{"compound": "NbS2", "space_group": "P63/mmc", "system": "-2% uniaxial strain along [11-20]", "method": "rVV10", "volume [Å³/atom]": 19.5}
{"compound": "SrNiPb2", "space_group": "Cmcm, #63", "system": "at 4.5 GPa", "method": "PET-OMAD-S (machine-learned potential)", "volume [Å³/atom]": 24.2}
{"compound": "TiSnPtS6", "space_group": "R3, #146", "method": "r2SCAN+D3(BJ)", "volume [Å³/atom]": 20.7}
{"compound": "Cs2CrF2I4", "space_group": "I4/mmm, #139", "method": "r2SCAN meta-GGA", "volume [Å³/atom]": 38.1}
{"compound": "Mn3Co4", "space_group": "I4/mmm, #139", "method": "MACE-MPA-0 (machine-learned potential)", "volume [Å³/atom]": 11.8}
{"compound": "Ta3WB3", "space_group": "R3m, #160", "system": "at 6 GPa", "method": "r2SCAN meta-GGA", "volume [Å³/atom]": 12.6}
{"compound": "Fe2PtNi5", "space_group": "Cmmm, #65", "system": "+1.5% biaxial strain in the (001) plane", "method": "CHGNet 0.3.0 (machine-learned potential)", "volume [Å³/atom]": 11.7}
{"compound": "MoP", "space_group": "I41md, #109", "method": "DFT (PBEsol)", "volume [Å³/atom]": 14.2, "expt.": "MoP (P-6m2): volume 14.35 Å³/atom (diffraction)"}
{"compound": "Sr3Ga2Cu2O5Se2", "space_group": "I4/mmm, #139", "system": "+0.5% uniaxial strain along [100]", "method": "SevenNet-l3i5 (machine-learned potential)", "volume [Å³/atom]": 15.5}
{"compound": "Sc4AgNi2Mg", "space_group": "R-3m", "method": "HISS", "volume [Å³/atom]": 18.4}
{"compound": "PdPt4", "space_group": "C2/m, #12", "system": "at 4 GPa", "method": "r2SCAN meta-GGA", "volume [Å³/atom]": 15.0}
{"compound": "Tl2IrBr5", "space_group": "P4/mmm, #123", "method": "MACE-MPA-0 (machine-learned potential)", "volume [Å³/atom]": 35.3}
{"compound": "laitakarite (Bi4Se3)", "space_group": "R-3m, #166", "system": "+1.2% uniaxial strain along [11-20]", "method": "HSE06+D3(BJ)", "volume [Å³/atom]": 28.8, "expt.": "unstrained Bi4Se3 (R-3m): volume 30.08 Å³/atom (diffraction)"}
{"compound": "UFe2Si2", "space_group": "I4/mmm", "system": "+2.25% biaxial strain in the (001) plane", "method": "r2SCAN meta-GGA", "remark": "doubtful", "volume [Å³/atom]": 15.9}
{"compound": "VSn3S4Te4", "space_group": "P3m1, #156", "method": "rVV10", "volume [Å³/atom]": 27.0}
{"compound": "SrAu3Al2", "space_group": "P6/mmm, #191", "method": "SevenNet-0 (machine-learned potential)", "volume [Å³/atom]": 21.3}
{"compound": "BaRh3Cu2", "space_group": "P6/mmm, #191", "method": "HSE06 hybrid DFT", "volume [Å³/atom]": 17.3}
{"compound": "H4NiO2F2", "space_group": "C2/m, #12", "method": "rev-vdW-DF2", "volume [Å³/atom]": 8.1}
{"compound": "Sc2In2Al3N7", "space_group": "Cm", "method": "DFT (PBEsol)", "volume [Å³/atom]": 10.5}
{"compound": "PbSe2", "space_group": "Fm-3m", "method": "MACE-MPA-0 (machine-learned potential)", "volume [Å³/atom]": 28.3}
{"compound": "K2AgAuS2", "space_group": "P-6m2, #187", "system": "P-6m2 order with 0% unlike pairs", "method": "PET-OMat-S (machine-learned potential)", "volume [Å³/atom]": 25.9}
{"compound": "TiTa2Mo5", "space_group": "I4/mmm, #139", "method": "EAM (force field)", "volume [Å³/atom]": 16.3}
{"compound": "Ba2InGaO5", "space_group": "Cm", "system": "+0.5% biaxial strain in the (001) plane", "method": "SG4", "volume [Å³/atom]": 15.9}
{"compound": "Y3PdNiCuGa3", "space_group": "P-6", "method": "DFT (PBEsol)", "volume [Å³/atom]": 18.1}
{"compound": "C6H3Cl2NO2", "space_group": "P21/m, #11", "system": "at 6 GPa", "method": "r2SCAN+D3(BJ)", "volume [Å³/atom]": 10.0, "expt.": "C6H3Cl2NO2 (P21/m) at ambient pressure: volume 13.26 Å³/atom (293 K, diffraction)"}
{"compound": "BaLa2CuS5", "space_group": "I4/mcm, #140", "method": "r2SCAN meta-GGA", "volume [Å³/atom]": 23.8}
{"compound": "AgSnBi", "space_group": "Fddd", "method": "DFT (PBEsol)", "volume [Å³/atom]": 24.4}
{"compound": "Pd2CoSn4", "space_group": "C2/m, #12", "system": "+1.5% biaxial strain in the (001) plane", "method": "PET-MAD-S 1.6 (machine-learned potential)", "volume [Å³/atom]": 20.1}
{"compound": "In3GaAs2Sb2", "space_group": "Pmm2, #25", "system": "+0.5% uniaxial strain along [010]", "method": "r2SCAN meta-GGA", "volume [Å³/atom]": 30.3}
{"compound": "CdMoF6", "space_group": "R-3, #148", "method": "WC", "volume [Å³/atom]": 14.4}
{"compound": "high-temperature hexagonal BaAl2O4", "system": "+1.2% uniaxial strain along [0001]", "method": "r2SCAN meta-GGA", "volume [Å³/atom]": 15.0, "expt.": "unstrained BaAl2O4 (P6322): volume 14.82 Å³/atom (diffraction)"}
{"compound": "ZrCoSi", "space_group": "Pnma, #62", "method": "SevenNet-0 (machine-learned potential)", "volume [Å³/atom]": 14.9}